Calculated properties

## Mn2CoZn [P4mm]
HSE06 results
remark: without LO-TO splitting
highest optical phonon frequency at Γ: 227 1/cm

## calcium cadmium oxide CaCd2O3 [#164]
r²SCAN results
remark: without LO-TO splitting
highest optical phonon frequency at Γ: 478 1/cm

## As3ScTe6 [#160]
r²SCAN+D3(BJ) results
remark: without LO-TO splitting
highest optical phonon frequency at Γ: 260 1/cm

## WPt2 intermetallic [#139], in the TaPt2 lattice
r²SCAN results
remark: without LO-TO splitting
highest optical phonon frequency at Γ: 158 1/cm

## Ta3Ag intermetallic [#223]
PBEsol results
remark: without LO-TO splitting
highest optical phonon frequency at Γ: 220 1/cm

## ordered Ta1.5Nb0.5Co [#42]
r²SCAN results
remark: without LO-TO splitting
highest optical phonon frequency at Γ: 324 1/cm

## ZrAgZn2 [Fm-3m]
HSE06 results
remark: without LO-TO splitting
highest optical phonon frequency at Γ: 211 1/cm

## Ba2NSbSr [#123]
LDA results
remark: without LO-TO splitting
highest optical phonon frequency at Γ: 160 1/cm

## cubic inverse perovskite Ca3GeO
BEEF-vdW results
remark: without LO-TO splitting
highest optical phonon frequency at Γ: 319 1/cm

## indium sulfide In2S [#63], -4.5% equibiaxial strain in (001), other strain components zero
HSE06 results
remark: without LO-TO splitting
highest optical phonon frequency at Γ: 207 1/cm

## h-BN, +2.4% equibiaxial strain in (0001)
rev-vdW-DF2 results
remark: without LO-TO splitting
highest optical phonon frequency at Γ: 1216 1/cm
experiment: unstrained BN (hexagonal, AA' stacking, P63/mmc): highest zone-centre phonon = 1367 cm⁻¹ (infrared spectroscopy)

## full-Heusler AuBiSr2
r²SCAN results
remark: without LO-TO splitting
highest optical phonon frequency at Γ: 116 1/cm

## sodium gold bromide Na4AuBr3 [#65]
GAM results
remark: without LO-TO splitting
highest optical phonon frequency at Γ: 188 1/cm

## CuAuSn intermetallic [#216]
r²SCAN results
remark: without LO-TO splitting
highest optical phonon frequency at Γ: 186 1/cm

## Au3Ag2In intermetallic [#187]
HSE12s results
remark: without LO-TO splitting
highest optical phonon frequency at Γ: 154 1/cm

## lanthanum lutetium sulfide LaLuS2 [#166]
SevenNet-l3i5 (machine-learned potential) results
remark: without LO-TO splitting
highest optical phonon frequency at Γ: 299 1/cm

## hcp Ru [#194], +3% [11-20] uniaxial strain
rev-vdW-DF2 results
remark: without LO-TO splitting
highest optical phonon frequency at Γ: 259 1/cm

## Ag3Sn4 intermetallic [#166]
SevenNet-l3i5 (machine-learned potential) results
remark: without LO-TO splitting
highest optical phonon frequency at Γ: 147 1/cm

## FH2MgRb [#123]
PBEsol+D4 results
remark: without LO-TO splitting
highest optical phonon frequency at Γ: 1114 1/cm

## WGeSi [I4mm]
PET-OMAD-S (machine-learned potential) results
remark: without LO-TO splitting
highest optical phonon frequency at Γ: 357 1/cm

## Pb2MnO3 [Immm]
HSEsol results
remark: not the ground state; without LO-TO splitting
highest optical phonon frequency at Γ: 566 1/cm

## C2LiLuO6 [#148], +2.4% axial strain along [0001] at fixed cross-section
r²SCAN+D4 results
remark: without LO-TO splitting
highest optical phonon frequency at Γ: 1444 1/cm

## As2Ga3In3Sb4 [#156]
r²SCAN results
remark: without LO-TO splitting
highest optical phonon frequency at Γ: 248 1/cm

## BeZnCd4Se6 [Cm]
HSE06 results
remark: without LO-TO splitting
highest optical phonon frequency at Γ: 445 1/cm

## potassium cobalt oxide KCoO2 [#129]
B3LYP results
remark: not the ground state; without LO-TO splitting
highest optical phonon frequency at Γ: 783 1/cm

## Nb3CrMo4 [P4/mmm], on the lattice of Nb3TiMo4
HSE06 results
remark: without LO-TO splitting
highest optical phonon frequency at Γ: 319 1/cm

## cesium rubidium manganese oxide CsRb2MnO4 [#82], in the CsRb2ReO4 lattice
HSE06 results
remark: without LO-TO splitting
highest optical phonon frequency at Γ: 824 1/cm

## ordered GaP0.25As0.5Sb0.25 [#111]
r²SCAN results
remark: without LO-TO splitting
highest optical phonon frequency at Γ: 328 1/cm

## ZrV3Ru4 intermetallic [#123]
MACE-MPA-0 (machine-learned potential) results
remark: without LO-TO splitting
highest optical phonon frequency at Γ: 270 1/cm

## PtPbBiO6 [P312], -1.2% biaxial strain in the (0001) plane
HSE06 results
remark: without LO-TO splitting
highest optical phonon frequency at Γ: 594 1/cm

## hafnium niobium vanadium sulfide Hf2NbV5S12 [#1], +2.4% equibiaxial strain in (001)
PBEsol results
remark: without LO-TO splitting
highest optical phonon frequency at Γ: 435 1/cm

## BiS4Sb3Te2 [#8], -2% [010] uniaxial strain
r²SCAN+D3(BJ) results
remark: without LO-TO splitting
highest optical phonon frequency at Γ: 266 1/cm